| crystal | space group | case | theory | remark | result | experimental value |
|---|---|---|---|---|---|---|
| N5Sc8 | R-3m | neutral V_{Sc} (site 1 of 4), 52-atom cell, Sc-rich | DFT (PBEsol) | - | formation energy 3.79 eV | - |
| Ag5Al | P4/mmm | neutral Al interstitial, 24-atom cell, Ag-rich | HSE06 hybrid DFT | doubtful: it includes the strain energy of another functional's geometry | formation energy 2.70 eV | - |
| Pb5S3Se3Sn | Pmm2 | Cl_{S} (site 1 of 3), 1 in 12 | HSE06 hybrid DFT | doubtful | ΔE_sub -0.10 eV | - |
| Au3Yb(1 0 0) surface | Pmmn | 9.9 Å film | HSE06 hybrid DFT | doubtful | electronic density of states near the Fermi level (within about 0.2 eV) 0.291 states/eV per atom | - |
| CaGe2NiRu | I-4m2 | - | MACE-MPA-0 (machine-learned potential) | - | bulk elastic modulus 90 GPa | - |
| CaGe2As2 | R-3m | - | r²SCAN+rVV10 | - | calculated band gap 0.00 eV | - |
| C12Nb7P2Ta7V7 | P1 | middle pair | HSE12s+SOC | - | electronic density of states near the Fermi level (within about 0.4 eV) 0.389 states/eV per atom | - |
| Fe3SiZr2 | P63/mmc | - | r2SCAN meta-GGA | - | electronic density of states near the Fermi level (within about 0.4 eV) 0.466 states/eV per atom; spin polarisation of the electronic states near the Fermi level 4.09 %; highest spin magnetic moment among all atomic sites 2.234 μB | - |
| rubidium hexachlorotellurate(IV) | I4/m | (1 0 1)-oriented surface, 11.8 Å film | PET-MAD-S 1.6+D3(BJ) (machine-learned potential) | - | γ_surf 0.16 J/m2 | - |
| HfNbO4 | P-421m | neutral V_{O} (next to 2 Hf and 1 Nb), 24-atom cell | r²SCAN+D3(BJ) | - | electronic density of states near the Fermi level (within about 0.4 eV) 0.392 states/eV per atom | - |
| Ga4NiTi5(1 1 0) surface | P4/mmm | 7.8 Å film | r2SCAN meta-GGA | - | work function Φ 4.08 eV | - |
| Mg4STe3 | Pmm2 | neutral Te vacancy (site 1 of 2), 32-atom cell, from the pure elements | DFT (PBEsol) | - | formation energy 3.29 eV | - |
| scheelite-type zirconium orthogermanate | - | - | DFT (PBEsol) | - | cell volume per atom 10.4 Å³ per atom | volume = 10.41 Å³/atom (diffraction) |
| strontium titanium trioxide(0 1 0) surface | P21/m | 5.8 Å film | HSE12s | - | ionization energy 6.32 eV | SrTiO3 (cubic perovskite, Pm-3m): ionisation energy = 7.5 eV ((001) face, photoelectron spectroscopy) |
| Sc2Rh5B2Ge | P4/mbm | Zr substituting for Sc, 1 in 8 | r2SCAN meta-GGA | - | electronic density of states near the Fermi level (within about 0.4 eV) 0.255 states/eV per atom | - |
| Au3Nb2(1 1 0) surface | I4/mmm | 6.1 Å film | HSE06 hybrid DFT | - | work function Φ 4.40 eV | - |
| CrMnCoSi | F-43m | (110) surface, 4.0 Å film | DFT (PBEsol) | doubtful | average nearest-neighbor distance 2.368 Å; slab thickness d between the centres of the outermost atoms 2.170 Å; min. internuclear distance 2.331 Å | - |
| IrSnTe4(0 1 0) surface | C2/m | 4.1 Å film | PET-MAD-S 1.6 (machine-learned potential) | - | γ_surf 0.47 J/m2 | - |
| InSSeZr(11-20) surface | R3m | 3.6 Å film | r²SCAN+SOC | - | work function Φ 4.32 eV | - |
| Na3InP2O8 | C2/m | N substituting for O (site 3 of 3), 1 in 24 | r²SCAN+D3(BJ)-ATM | - | total spin magnetic moment of the cell 1 μB; highest spin magnetic moment among all atomic sites 0.556 μB | - |
| calcium metastannate(10-11) surface | R-3 | 18.2 Å film | r2SCAN meta-GGA | - | γ_surf 1.46 J/m2 | - |
| CuNi3 | C2/m | - | DFT (PBEsol) | - | electronic density of states near the Fermi level (within about 0.2 eV) 1.366 states/eV per atom; ⟨vF⟩ 2.154 10⁵ m/s; spin polarisation of the electronic states near the Fermi level -70.79 %; highest spin magnetic moment among all atomic sites 0.525 μB | - |
| Mg3Nb6O11 | P-3m1 | Y substituting for Mg (6-fold site), 1 in 6 | MACE-MPA-0 (machine-learned potential) | - | ΔE_sub -0.56 eV | - |
| Al8Nb | C2/m | middle pair | vdW-DF3-opt1 | - | electronic density of states near the Fermi level (within about 0.4 eV) 0.439 states/eV per atom | - |